Computed values

## AlLiO2 (space group R-3m, rhombohedral)
TM results
remark: doubtful: it includes the strain energy of another functional's geometry
ΔEf: -2.58 eV atom⁻¹
measured: AlLiO2 (P41212): formation enthalpy = -1190 kJ/mol (298 K, Kubaschewski's thermochemical tables)

## Al3Cu3Hf3IrNi2 (space group Imm2, orthorhombic)
DFT-PBEsol results
ΔEf: -0.55 eV atom⁻¹